compound & space group & system & method & remark & result & experiment \\
\hline
ZrTiSi2 & Pmn21 & (100) surface, 7.4 Å film & DFT-PBE & - & density of states within about 0.2 eV of the Fermi level 0.608 states/eV per atom & - \\
quartz-type GeO$_2$ & - & - & RPBE & doubtful & hole mass (harmonic mean over directions) 4.904 m_e & - \\
tin silicide SnSi$_2$ & Imma & (110) face, slab thickness 5.8 Å, H-passivated & PET-OMAD-S (machine-learned potential) & - & surface energy relative to the bulk and H2 molecules 0.204 J/m² & - \\
iron phosphide Fe$_2$P & P$\bar{6}$2m & - & DFT-PBE & - & density of states within about 0.4 eV of the Fermi level 0.938 states/eV per atom; spin polarisation near the Fermi level -52.07 %; largest spin moment on one atom 2.210 μB & ordered moment 0.92 μB (single crystal, for Fe, 77 K, polarized neutron diffraction at liquid-nitrogen temperature) \\
tungsten molybdenum oxide WMoO$_6$ & Pmc2$_1$ & sheet, 2-layer stack & rVV10 & doubtful & electron affinity 6.98 eV & - \\
fluorite-type BaCl$_2$ (111) surface & - & thickness t = 17.1 Å & DFT-PBE & - & mean distance to the nearest neighbour 3.184 Å; distance between the film's outermost nuclei 14.98 Å; shortest distance between two atoms 3.167 Å & - \\
beryllium zinc selenide BeZnSe$_2$ & P3m1 & - & GLLB-SC & - & calculated smallest direct gap 3.396 eV & - \\
GeO$_{16}$Si$_4$Sn$_2$Zr & Fmmm & - & MACE-MPA-0 (machine-learned potential) & - & bulk modulus 214 GPa & - \\
aluminum zirconium oxide Al$_2$ZrO$_5$ & Cmcm & - & DFT-PBE & doubtful: it includes the strain energy of another functional's geometry & formation energy -3.07 eV per atom & - \\
SeTeW & P$\bar{3}$m1 & sheet, 3-layer stack & HSE06@PBE & - & calculated smallest direct gap 1.773 eV & - \\
1T-HfSe$_2$ & P$\bar{3}$m1 & - & PBE+D3(BJ) & - & volume 24.2 Å³ per atom & - \\
α-quartz SiO2 & P3221 & - & DFT (LDA) & doubtful: it includes the strain energy of another functional's geometry & formation energy -3.16 eV per atom & formation enthalpy -911 kJ/mol, or -3.15 eV/atom (α-quartz, 298 K) \\